Simulation summary

* Mn$_{3}$P$_{4}$ [Immm]: r²SCAN (remark: doubtful: it includes the strain energy of another functional's geometry) ΔH$_{f}$ 0.18 eV/atom
* HfSn$_{2}$PtSe$_{8}$ [P2/m]: SCAN+rVV10 (remark: doubtful: it includes the strain energy of another functional's geometry) ΔH$_{f}$ -0.62 eV/atom
* C$_{4}$H$_{7}$I$_{2}$NSe$_{2}$ [Cc]: GGA-PBEsol ΔH$_{f}$ -0.11 eV/atom
* V3Mn4Ge [R-3m]: MACE-MPA-0 (machine-learned potential) volume 12.0 Å³ per atom
* NbMo$_{3}$SSe$_{7}$ [P3m1], (0001) biaxial strain, ε = +1.6%: HSE06 calculated band gap 0.00 eV
* Ge$_{3}$Pb$_{6}$C [R3m]: PET-OMAD-S (machine-learned potential) (remark: without LO-TO splitting) maximum zone-center phonon frequency (no LO-TO splitting) 426 cm-1
* In$_{4}$Ta$_{2}$O$_{11}$ [P$\bar{1}$]: HSE06 calculated band gap 3.22 eV
* MgZn$_{2}$O$_{3}$ [P3m1], +2.4% [11$\bar{2}$0] uniaxial strain, lateral dimensions fixed: HSE06 calculated lowest direct band-gap energy E$_{dir}$ 2.725 eV [experiment: MgZn2O3 (alloy, P63mc): band gap = 3.99 eV (film, optical transmission)]